{"formula": "In₂Ca₆O", "sg": "Fm-3m, No. 225", "case": "substitutional carbon impurity at the oxygen site, 1 out of 4", "xc": "DFT-r2SCAN", "lattice constant a [Å]": 10.04, "mean distance from the doped site to its 6 nearest neighbours [Å]": 2.426, "change in volume per atom [%]": 2.390}
{"formula": "cinnabar (mercury sulfide)", "sg": "P3₂21, No. 154", "case": "substitutional sodium impurity at the mercury site, 1 out of 12", "xc": "r²SCAN+rVV10", "lattice constant a [Å]": 4.083, "lattice constant c [Å]": 9.629, "mean distance from the doped site to its 2 nearest neighbours [Å]": 2.702, "change in volume per atom [%]": -2.881}
{"formula": "CaPS₃", "sg": "P2₁/c, No. 14", "xc": "DFT-HSE06", "lattice constant a [Å]": 6.599, "lattice constant b [Å]": 7.327, "lattice constant c [Å]": 11.16, "expt.": "a = 6.532, b = 7.281, c = 11.101 Å (on the paper's own axes)"}
{"formula": "Pb₆S₂SeTe₃", "sg": "C2, No. 5", "xc": "DFT-HSE06", "lattice constant a [Å]": 7.701, "lattice constant b [Å]": 13.39, "lattice constant c [Å]": 7.706}
{"formula": "Ga₄Ni₃RuY₂", "sg": "P-4m2, No. 115", "case": "substitutional aluminum impurity at the gallium site (site 2 of 3), 1 out of 16", "xc": "DFT-r2SCAN", "lattice constant a [Å]": 4.131, "lattice constant c [Å]": 9.611, "mean distance from the doped site to its 4 nearest neighbours [Å]": 2.400, "change in volume per atom [%]": 0.050}
{"formula": "Hf₂GeSb", "sg": "P6₃/mmc, No. 194", "case": "substitutional bismuth impurity at the germanium site, 1 out of 8", "xc": "DFT-r2SCAN", "lattice constant a [Å]": 3.965, "lattice constant c [Å]": 13.16, "mean distance from the doped site to its 6 nearest neighbours [Å]": 2.884, "change in volume per atom [%]": 1.772}
{"formula": "Ca8Bi5S", "sg": "I-4", "case": "In substituting for Bi (site 1 of 2), 1 in 10", "xc": "DFT-r2SCAN", "lattice constant a [Å]": 9.479, "lattice constant c [Å]": 9.713, "mean distance from the doped site to its 8 nearest neighbours [Å]": 3.422, "change in volume per atom [%]": 0.914}
{"formula": "Ga₄Co₃", "sg": "R-3m, No. 166", "case": "substitutional iron impurity at the cobalt site (11-fold site), 1 out of 12", "xc": "DFT-PBEsol", "lattice constant a [Å]": 4.004, "lattice constant c [Å]": 19.22, "mean distance from the doped site to its 11 nearest neighbours [Å]": 2.534, "change in volume per atom [%]": 0.293}